InGaS2 [P-6m2], -1.5% uniaxial strain along [1-100] by PBE+D3(BJ) => lattice parameter a 3.695 Å, lattice constant c 15.88 Å, calculated density 4.357 g cm⁻³, avg. NN distance rNN 2.435 Å, shortest S nearest-neighbour distance 2.377 Å, distance from S to its farthest first-shell neighbor 2.497 Å
BaFCl [P4/nmm], biaxial ε∥ = -1%, (100) plane by PBEsol (remark: without LO-TO splitting) => maximum zone-center phonon frequency (no LO-TO splitting) 287 cm^-1
gallium(III) phosphate [I-4] by PBE (remark: doubtful) => directionally averaged hole effective mass (harmonic mean) 5.066 m_e
lead metastannate [Amm2] by GW (G₀W₀@PBE) => calculated VBM–CBM gap 2.4 eV [experimental value: PbSnO3 (Fd-3m): band gap 2.8 eV (powder, UV-vis diffuse reflectance)]
Nb3Ta3As2P4 [Cm] by PW91 => near-Fermi-level density of states (DOS, window half-width ≈ 0.4 eV) 0.249 states/eV per atom
ordered Ta1.5Nb0.5O5 [Amm2], biaxial ε∥ = -0.8%, (001) plane by PBEsol => energy relative to the unstrained structure 1.339 meV per atom, average in-plane stress (σxx + σyy)/2 (tensile > 0) -1.323 GPa
NbTa2N3 [P-6] by PBE (remark: doubtful) => near-Fermi-level density of states (DOS, window half-width ≈ 0.2 eV) 0.101 states/eV per atom
NiCo2RuSi8 [C2/m], (010) plane strained biaxially by +1%, remaining dimensions unchanged by PBE => avg. NN distance rNN 2.341 Å, shortest Ru nearest-neighbour distance 2.440 Å, distance from Ru to its farthest first-shell neighbor 2.480 Å
Ti2CaSrO6 [I-42m], biaxial ε∥ = +0.8%, (001) plane by MACE-MPA-0 (machine-learned potential) => volume 12 Å3/atom
ZrTiO4 [Pmn21], +1% uniaxial strain along [100] by PBE => energy relative to the unstrained structure 0.808 meV per atom, uniaxial stress (tension positive) 1.399 GPa
zinc silicon nitride [P3m1], -1% strain applied along the [0001] axis by HSE06 => calculated minimum direct band gap 1.864 eV
BiAuO2 [P4mm] by PBE+D3(BJ) => calculated density 11.74 g cm⁻³, avg. NN distance rNN 2.306 Å, lattice parameter a 4.032 Å, lattice constant c 3.809 Å, Au-site bond length averaged over the 4 nearest neighbours 2.317 Å
ordered Sn0.5Ge0.5 [Imm2], biaxial ε∥ = -1%, (010) plane by GFN1-xTB (tight binding) => volume 28 Å3/atom
InGaAl2N4 [Pm] by r2SCAN => ΔEf -0.9 eV/atom
ordered In0.5Al0.5Sb [R3m] by r²SCAN+D3(BJ) => calculated minimum direct band gap 0.953 eV
Al2CuCo2Ir [P-4m2] by PBEsol => ΔEf 0.1 eV/atom
Zn3MgS2Se2 [P3m1], +1% strain applied along the [1-100] axis by SevenNet-0 (machine-learned potential) => volume 23 Å3/atom
ordered CdSe0.5Te0.5 [P3m1], (0001) plane strained biaxially by +2.25%, remaining dimensions unchanged by PBE => avg. NN distance rNN 2.761 Å, shortest Cd nearest-neighbour distance 2.706 Å, distance from Cd to its farthest first-shell neighbor 2.888 Å
WZrK2O6 [P4/mmm], at 9 gigapascals by r2SCAN => near-Fermi-level density of states (DOS, window half-width ≈ 0.2 eV) 0.091 states/eV per atom
carborundum [P-6m2], biaxial ε∥ = +2.4%, (0001) plane by LDA => softest optical mode frequency at q = 0 (negative if unstable) 68.97 cm^-1
Pt2LaB [P6222] by r2SCAN => near-Fermi-level density of states (DOS, window half-width ≈ 0.4 eV) 0.296 states/eV per atom
Cd5S2SeTe2 [I-4m2] by PBE => compression modulus 44 GPa
elemental tin [Pm-3m] by r2SCAN => near-Fermi-level density of states (DOS, window half-width ≈ 0.4 eV) 0.550 states/eV per atom, ω_max(Γ) of the simulation cell 120.6 cm^-1
ScYO3 [R3c] by r2SCAN => calculated density 4.678 g cm⁻³, avg. NN distance rNN 2.105 Å, lattice parameter a 5.571 Å, lattice constant c 14.41 Å, Y-site bond length averaged over the 6 nearest neighbours 2.297 Å [experimental value: ScYO3 (perovskite, Pnma): density 4.931 g/cm³ (from unit-cell volume)]